Q: What does PET-OMat-S (machine-learned potential) give for Cu₄ZnZr in F4̄3m?
A: The polycrystalline longitudinal elastic wave velocity vl is 4.892 km s⁻¹, the polycrystalline shear wave velocity is 2.533 km s⁻¹ and the Debye temperature from elastic wave velocities is 351.2 K.

Task: estimate the r²SCAN result for GaAlSTe₂ in Cc.
Answer: electron effective mass 0.37 m_e

Task: estimate the r²SCAN result for AlIn₄As₅ in R3m.
Answer: electron effective mass 0.03 m_e

Task: estimate the PET-MAD-S 1.6 (machine-learned potential) result for CdHgTe2 in P-4m2 (3 + 3 superlattice).
Answer: volume 35 A^3/atom

Task: estimate the r²SCAN result for In₃AuTa₄ in P4/mmm.
Answer: DOS within ~0.2 eV of EF 0.509 states/eV per atom

Task: estimate the HSE06 result for AlZnTa₂ in Amm2.
Answer: volume 16 A^3/atom

Q: What does LDA give for WNbAsP in Imm2?
A: The ΔHf is -0.6 eV atom⁻¹.

Q: What does GGA-PBEsol give for Hf2NbN3 in Immm?
A: The lowest q = 0 optical phonon frequency ν_opt (minus sign if imaginary) is 110.6 1/cm.

Q: What does PET-OMat-S (machine-learned potential) give for C54 TiGe₂ in Fddd ((100) plane strained biaxially by -2%)?
A: The volume is 16 A^3/atom.
Experimentally, unstrained TiGe2 (Fddd) has a volume of 15.97 Å³/atom (diffraction).

Task: estimate the r²SCAN result for PbGe₃O₈ in Cmmm (at the lattice parameters of SnGe₃O₈).
Answer: ⟨dNN⟩ 1.893 Å and mean distance d_avg of the 6 nearest atoms from the Pb site 2.087 Å

Task: estimate the GGA-PBEsol result for SnGe₇C₄ in C2.
Answer: DOS within ~0.4 eV of EF 0.268 states/eV per atom and max. Γ phonon freq. (computed cell) 662.6 1/cm

Task: estimate the GGA-PBEsol result for Al₇GaSb₈ in P3m1.
Answer: electron effective mass 0.09 m_e

Task: estimate the HSE06 result for FeBe3 in P4/mmm (remark: not the ground state; doubtful: it relaxed to a cell whose proportions differ from the given one's by over 8%).
Answer: DOS within ~0.4 eV of EF 0.243 states/eV per atom, max. Γ phonon freq. (computed cell) 587.7 1/cm and largest atomic spin magnetic moment 2.347 Bohr magnetons

Task: estimate the GGA-PBEsol result for WTiP in Pmmn (remark: without LO-TO splitting).
Answer: highest Γ-point phonon frequency 400 1/cm

Q: What does GGA-PBEsol give for IrCr₇ in I4/mmm (remark: doubtful)?
A: The volume is 12 A^3/atom.

Task: estimate the HSE06 result for NbPt3 in P4/mmm.
Answer: incompressibility 253 GPa